Computed values

hybrid DFT (HSE06) run on O4SrY2 (Cmcm) finished: calculated electronic band gap = 4.70 eV [measured: O4SrY2 (Pnma): band gap = 6.1 eV (vacuum-ultraviolet reflectance)]
DD-RSH-CAM with spin-orbit coupling run on Cu3SbSe3 (P2_12_12_1) finished: calculated electronic band gap = 1.55 eV [measured: Cu3SbSe3 (Pnma): optical gap = 0.95 eV (roughly, from a Tauc plot for an indirect gap, at room temperature, by optical absorption, on a powder)]
hybrid DFT (HSE06) run on rocksaline MgMoN2 finished: calculated electronic band gap = 1.25 eV
DFT (r2SCAN) run on SrO2 (P21/m), no spin finished: calculated electronic band gap = 3.58 eV
r2SCAN+rVV10 run on BaCdSe2 (Pnma) finished: calculated electronic band gap = 1.65 eV
DD-RSH-CAM with spin-orbit coupling run on Mg4Te3S (Pmm2) finished: calculated electronic band gap = 3.20 eV
hybrid DFT (HSE06) run on Ca5OSn3 (I4/mcm) finished: calculated electronic band gap = 0.00 eV
hybrid DFT (HSE06) run on Al2GaP3 (P3m1) finished: calculated electronic band gap = 2.23 eV
revTPSS run on HgY (Pm-3m) finished: calculated electronic band gap = 0.00 eV
hybrid DFT (HSE06) run on ordered CdTe0.875Se0.125 (F-43m) finished: calculated electronic band gap = 1.39 eV
DD-r2SCANH with spin-orbit coupling run on Ca2OSb2Sr2 (I4/mmm) finished: calculated electronic band gap = 1.60 eV
hybrid DFT (HSE06) run on LaO12Y7 (C2/c) finished: calculated electronic band gap = 5.60 eV